First-principles data

compound  symmetry  functional  remark  V/N [A^3/atom]  experimental value
B2 IrLu  -  HSE06+D3  -  18  volume = 18.50 Å³/atom (diffraction)
zirconium triiodide (ZrI3)  Pmmn, #59  revPBE+D3  -  35  ZrI3 (P63/mcm): volume = 37.78 Å³/atom (diffraction)
B2O10Pb4S  P2_1/c, #14  PBE0  -  15  volume = 14.55 Å³/atom (294 K, diffraction)
BaY2ZnO5  Pnma  PBE0  -  14  volume = 13.81 Å³/atom (diffraction)
CdCsInTe3  C2/c, #15  PBE0  -  41  volume = 39.58 Å³/atom (293 K, diffraction)
cubic Laves phase Ir2La  -  BEEF-vdW  -  20  volume = 18.92 Å³/atom (diffraction)
As2Mn2Zn  P-3m1, #164  RPBE  -  17  volume = 19.13 Å³/atom (diffraction)
alpha-germanium  -  r2SCAN  -  23  volume = 22.63 Å³/atom (diffraction)
ytterbium(II) chloride (YbCl2)  Pbca, #61  rVV10  -  25  volume = 25.61 Å³/atom (diffraction)
seligmannite (AsCuPbS3)  -  r2SCAN+D3  -  22  volume = 22.49 Å³/atom (diffraction)
EuZnGeS4  Fddd  r2SCAN+D4  -  22  volume = 23.04 Å³/atom (296 K, diffraction)
SnF4  I4/mmm  PBE+D3  -  14  volume = 13.01 Å³/atom (diffraction)
orthorhombic silicon diselenide  -  revPBE  it relaxed far from the starting structure  58  volume = 28.28 Å³/atom (diffraction)
Cu12S13Sb4  I-43m, #217  RPBE  -  20  volume = 19.00 Å³/atom (295 K, diffraction)
molybdenum (Mo)  Im-3m, #229  HSE06  -  15  volume = 15.59 Å³/atom (diffraction)
D024 Pd3Ti  -  PBE0  -  15  Pd3Ti (Pm-3m): volume = 13.94 Å³/atom (diffraction)